With PBEsol, we obtain for zinc-blende SiGe (F-43m) a volume of 21 Å³ per atom.
Calculations on SnPbGe₂ (R3m) with PBE yield a volume of 32 Å³ per atom.
With PBE, we obtain for PtCo₂GaAl₂ (Cmmm) a volume of 13 Å³ per atom.
With PBE+D4, we obtain for In6GaP2As5 (R3m) a volume of 27 Å³ per atom.
Calculations on ordered Si₀.₅Ge₀.₂₅Sn₀.₂₅ (P4̄m2) (+0.75% equibiaxial strain in (001)) with LDA yield a volume of 24 Å³ per atom.
Calculations on InAlPAs (P3m1) (-2.4% equibiaxial strain in (0001)) with PBE yield a volume of 24 Å³ per atom.
Calculations on Pb2SnTiO6 (P4mm) (-2% uniaxial strain along [100]) with PBEsol yield a volume of 13 Å³ per atom.
With PBEsol, we obtain for α-Cd₃TeO₆ a volume of 13 Å³ per atom.
Calculations on Bi₂Se₃ (Pnma) (-1% equibiaxial strain in (100)) with GFN1-xTB (tight binding) yield a volume of 25 Å³ per atom. As measured, unstrained Bi2Se3 (Pnma) has a volume of 28.11 Å³/atom (diffraction).
Calculations on NiCuAl2 (P3m1) with PBE yield a volume of 14 Å³ per atom.
Calculations on NaLiNi₂O₄ (C2/m) (-1% equibiaxial strain in (001)) with PET-OMat-S (machine-learned potential) yield a volume of 9 Å³ per atom.
With PET-OMAD-S (machine-learned potential), we obtain for zinc-blende CdTe (F4̄3m) a volume of 34 Å³ per atom. In the lab, it shows a volume of 34.01 Å³/atom (diffraction).
With optB88-vdW, we obtain for MoPBr (P-6m2) (at 1.5 GPa) a volume of 19 Å³ per atom.
Calculations on KScPb2O6 (Amm2) (at 10 GPa) with MACE-MPA-0 (machine-learned potential) yield a volume of 14 Å³ per atom.
With MACE-MPA-0 (machine-learned potential), we obtain for ordered Sn₀.₁Si₀.₄Ge₀.₅ (R3m) (+1% equibiaxial strain in (0001)) a volume of 23 Å³ per atom.
With SevenNet-l3i5 (machine-learned potential), we obtain for NbMoCr₂Al₂C₂ (P3m1) a volume of 13 Å³ per atom.
Calculations on InAl₂N₃ (Cmc2₁) with PET-MAD-S 1.6 (machine-learned potential) yield a volume of 12 Å³ per atom.
Calculations on Hf₂Sn₂SeS₇ (P1) (+1.5% equibiaxial strain in (001)) with PET-MAD-S 1.6 (machine-learned potential) yield a volume of 21 Å³ per atom.
Calculations on YNi₂Si₂ (I4/mmm) with PBE yield a volume of 15 Å³ per atom. Experimentally, it has a volume of 14.97 Å³/atom (diffraction).
Calculations on MgSiO₃ ilmenite (-3% equibiaxial strain in (0001)) with PBE yield a volume of 9 Å³ per atom. Measurements on unstrained MgSiO3 (R-3) find a volume of 8.75 Å³/atom (diffraction).
With MACE-MPA-0 (machine-learned potential), we obtain for TaPdGe (P4/nmm) a volume of 17 Å³ per atom.
Calculations on ordered Sn₀.₂₅Si₀.₇₅ (P3m1) with PBEsol yield a volume of 23 Å³ per atom.
Calculations on Rb₂InCuCl₆ (Fm3̄m) with r2SCAN yield a volume of 26 Å³ per atom.
Calculations on WMoN2 (Pmm2) with PBE yield a volume of 10 Å³ per atom.
Calculations on LaYAl₂O₆ (P4/mmm) (at 2.5 GPa) with MACE-MPA-0 (machine-learned potential) yield a volume of 11 Å³ per atom.
Calculations on double perovskite Ba₂CoWO₆ with MACE-MPA-0 (machine-learned potential) yield a volume of 14 Å³ per atom. In experiments on it, the volume is 13.30 Å³/atom (diffraction).
With PET-OMat-S (machine-learned potential), we obtain for Y₂InN₃ (I4/mmm) a volume of 14 Å³ per atom.
With PBE, we obtain for CoNiSb6 (C2/m) (-1% biaxial strain in the (001) plane) a volume of 24 Å³ per atom.
Calculations on Al₃P₂As (P3m1) (-0.5% axial strain in the [0001] direction) with PBE yield a volume of 22 Å³ per atom.
With PBE, we obtain for Au₄NiIn₂Sn (Pmm2) a volume of 20 Å³ per atom.
Calculations on AlInGa₆Sb₈ (F4̄3m) (+1% equibiaxial strain in (110)) with PET-OMat-S (machine-learned potential) yield a volume of 31 Å³ per atom.
Calculations on ordered Zr₀.₅Ti₀.₅O₂ (C2/m) (-0.75% equibiaxial strain in (010)) with r2SCAN yield a volume of 13 Å³ per atom.